DFT results

We ran SevenNet-0 (machine-learned potential) on Sn3Ge [C2/m] (+0.75% uniaxial strain along [100]) (remark: doubtful: it relaxed to a cell whose proportions differ from the given one's by over 8%) and found that its cell volume per atom is 27 Å³ per atom.

When tetragonal MgSn<sub>5</sub>O<sub>6</sub> [No. 99] is calculated with DFT (LDA), the cell volume per atom is 17 Å³ per atom.

When monoclinic CdNiPt<sub>2</sub> [No. 12] ((010) biaxial strain, ε = +0.5%) is calculated with MACE-MPA-0 (machine-learned potential), the cell volume per atom is 16 Å³ per atom.

We ran DFT (PBE) on trigonal InGa<sub>5</sub>N<sub>6</sub> [No. 156] ((0001) biaxial strain, ε = -1%) and found that its cell volume per atom is 12 Å³ per atom.

When rutile GeO2 [P42/mnm] is calculated with DFT (LDA), the cell volume per atom is 9 Å³ per atom. In experiments on it, the volume is 9.23 Å³/atom (diffraction).

When Si2CGe [P-4m2] is calculated with optB88-vdW, the cell volume per atom is 16 Å³ per atom.

We ran rigid-ion Morse (force field) on cubic SrZrO3 [Pm-3m] (at 3 GPa) and found that its cell volume per atom is 14 Å³ per atom. As measured, SrZrO3 (Pnma) at ambient pressure has a volume of 13.79 Å³/atom (diffraction).

We ran DFT (PBEsol) on monoclinic SnGe<sub>3</sub>S<sub>4</sub> [No. 6] and found that its cell volume per atom is 21 Å³ per atom.

We ran DFT (PBE) on rhombohedral NbZrN<sub>2</sub> [No. 166] and found that its cell volume per atom is 11 Å³ per atom.

When GeSiO4 [Cmmm] is calculated with PET-OMat-S (machine-learned potential), the cell volume per atom is 9 Å³ per atom.

We ran PBE+D3(BJ) on orthorhombic W<sub>3</sub>NbSe<sub>8</sub> [No. 44] and found that its cell volume per atom is 20 Å³ per atom.

We ran PET-OMat-S (machine-learned potential) on Li5AsCl2 [R-3m] (at 6 GPa) and found that its cell volume per atom is 16 Å³ per atom.

We ran SevenNet-0 (machine-learned potential) on orthorhombic ZnSiN2 [Pna21] and found that its cell volume per atom is 11 Å³ per atom.

When trigonal SnSi<sub>5</sub>C<sub>3</sub>Ge<sub>3</sub> [No. 156] is calculated with PET-MAD-S 1.6 (machine-learned potential), the cell volume per atom is 16 Å³ per atom.

We ran DFT (PBE) on wurtzite ZnO (-2% uniaxial strain parallel to [11-20]) and found that its cell volume per atom is 12 Å³ per atom. In experiments on unstrained ZnO (P63mc), the volume is 11.90 Å³/atom (293 K, diffraction).

When rhombohedral ZnBe<sub>3</sub>Te<sub>4</sub> [No. 160] is calculated with MACE-MPA-0+D3(BJ) (machine-learned potential), the cell volume per atom is 24 Å³ per atom.